Calculated properties

r²SCAN+rVV10 gives CrSiTe3 [R-3] an average electron effective mass of 0.46 m_0.
DFT (r2SCAN) predicts that cubic W2LaNaO6 [No. 225] has a ΔHf of -2.44 eV atom⁻¹.
at 0 K, r²SCAN predicts that triclinic WNaB3O8 [No. 1] has a largest clamped electro-optic coefficient of 10.60 pm/V, a largest n³r at constant strain of 49.2 pm/V and a best-direction ratio of clamped n³r to the dielectric constant along the field of 9.14 pm/V.
r²SCAN+U predicts that Li2MnBr6 [P-31m] has a net magnetization of 0.33 μB/atom.
r²SCAN+rVV10 gives orthorhombic PbGe2S3 [No. 62] a density of 5.46 g/cm^3 and an E_coh per atom of 3.82 eV atom⁻¹.
r²SCAN+rVV10 predicts that tetragonal CaRbHF2 [No. 123] has a density of 3.13 g/cm^3, an energy above the lowest-energy combination of other phases of 4 meV per atom and an E_coh per atom of 4.11 eV atom⁻¹.
DFT (r2SCAN) gives monoclinic RuRe5B2 [No. 8] a net magnetization of 0.00 μB/atom.
DFT (r2SCAN) predicts that CaMgGe2O6 [C2/c] has a net magnetization of 0.00 μB/atom.
DFT (r2SCAN) gives cubic GaPdGe [No. 216] a density of 7.83 g/cm^3, an E_coh per atom of 3.92 eV atom⁻¹ and a total DOS at the Fermi energy of 0.299 per eV per atom.
DFT-PBEsol gives orthorhombic AuPtNb [No. 44] a net magnetization of 0.00 μB/atom.
r²SCAN+rVV10 gives tetragonal AlAuCd2Te4 [No. 121] a net magnetization of 0.00 μB/atom.
hybrid DFT (HSE06) gives PbSO4 [Cmcm] a calculated direct gap Eg^dir of 5.91 eV.
hybrid DFT (HSE06) gives tetragonal Al2PbS4 [No. 97] a calculated direct gap Eg^dir of 3.23 eV.
r²SCAN+rVV10 gives tetragonal In4SiS4 [No. 82] a net magnetization of 0.00 μB/atom.
HSE06+D3 predicts that GaSeBr [P3m1] has a calculated direct gap Eg^dir of 2.67 eV, a density of 4.74 g/cm^3 and an energy above the lowest-energy combination of other phases of 15 meV per atom. Experiment gives GaSeBr (phase not stated) a density of 3.96 g/cm³.
r²SCAN+rVV10 gives AlBr2F [Immm] an average volume per atom of 20.8 A^3/atom.
DFT (r2SCAN) predicts that Ba2SbCl [R-3m] has a dn_avg/dP of 69.48 10⁻³ per GPa, a max. stress optical coefficient (SOC) of 85.95 per TPa, a max. AOFM for longitudinal acoustic waves of 378.4 10⁻¹⁵ s³/kg and a largest Brillouin scattering figure of merit n⁷p²/ρv of 2386.6 10⁻⁹ m² s/kg.
r²SCAN+rVV10 predicts that tetragonal FeTlO2 [No. 122] has a largest local moment of 3.48 μB, a magnetisation μ0M of 0.00 T and an energy by which FM order is favored over the best competing order of -470 meV per magnetic atom.
r²SCAN+rVV10 predicts that rhombohedral BeMgN [No. 166] has a photon-energy span of the optically clear window above the lowest-lying plasmon mode of 1.28 eV, a width of the spectral range with hyperbolic behavior of 1.58 eV, a chroma C* of 8, a CIE L* of 80, a redness (a*) of -2 and a b* (yellowness/blueness) of 8.
DFT (r2SCAN) predicts that trigonal Cd2Mg4Ba3As6 [No. 157] has an average volume per atom of 27.2 A^3/atom.
DFT-PBEsol predicts that CrB-type SrSi has an electrical resistivity at 300 K of 38.5 uOhm cm.
r²SCAN+rVV10 gives AgCdScI6 [P312] a hole effective mass in the heaviest direction of 0.84 m_0, an energy separation to the next band at the valence band maximum of 0.48 eV, a minimum energy separation to the next conduction band for states near the CBM of 0.42 eV, a minimum splitting between the top two valence bands near the VBM of 0.23 eV, a largest effective mass of either carrier type along any direction of 0.84 m_0 and a DOS effective mass (electron or hole, whichever is larger) of 1.23 m_0.
r²SCAN, from the optical spectrum gives orthorhombic Pb3MgLi2 [No. 65] a plasma frequency ωp of the free electrons of 8.50 eV.
G0W0 with spin-orbit coupling predicts that orthorhombic VLiCs2O4 [No. 31] has a calculated band gap of 6.62 eV. Experimentally, VLiCs2O4 (orthorhombic Cmc21) has a band gap of 3.7 eV (powder, UV-vis-NIR diffuse reflectance).